Calculated properties

Calculations on KS4SiYb [P21] with r²SCAN yield a mean atomic volume of 24.7 Å³/atom. As measured, it has a volume of 24.10 Å³/atom (298 K, diffraction).
Calculations on Mg2IrSi2 [P4/mbm] with r²SCAN yield a mean atomic volume of 16.1 Å³/atom.
Calculations on Co2Ni3Pd [R-3m] with r²SCAN yield a mean atomic volume of 11.4 Å³/atom.
Calculations on CrNaO4Sr [P21/m] with r2SCAN+U yield a mean atomic volume of 14.7 Å³/atom.
Calculations on Ga7Ta3 [C2/m] with r²SCAN yield a mean atomic volume of 15.8 Å³/atom.
Calculations on MgPt12B4 [Im-3] with r²SCAN yield a mean atomic volume of 14.1 Å³/atom.
Calculations on Br8Hg2LaRb [P-1] with r2SCAN+rVV10 yield a mean atomic volume of 35.5 Å³/atom.
With r²SCAN, we obtain for N3NbSc2 [Pnma] a mean atomic volume of 11.0 Å³/atom.
Calculations on BiCsS4Si [P21/c] with r2SCAN+rVV10 yield a mean atomic volume of 27.9 Å³/atom. Measurements on BiCsS4Si (P21/c) find a volume of 27.98 Å³/atom (153 K, diffraction).
With r²SCAN, we obtain for PdRh3Sn2 [Pmc21] a mean atomic volume of 16.0 Å³/atom.
Calculations on RhIrGa2 [Fm-3m] with r²SCAN yield a mean atomic volume of 13.7 Å³/atom.
With r²SCAN, we obtain for InLaZn [P63/mmc] a mean atomic volume of 25.3 Å³/atom.
With r2SCAN+rVV10, we obtain for LiSrSb [Pnma] a mean atomic volume of 27.1 Å³/atom. In experiments on it, the volume is 27.29 Å³/atom (diffraction).
Calculations on Mg5Pd10Si16 [F-43m] with r²SCAN yield a mean atomic volume of 16.1 Å³/atom. Experimentally, it has a volume of 16.09 Å³/atom (diffraction).
With r²SCAN, we obtain for Ba3GaO9Pu2 [P-3m1] a mean atomic volume of 15.1 Å³/atom.
Calculations on Hf3Mn2Pd [P4/mmm] with r²SCAN yield a mean atomic volume of 16.4 Å³/atom.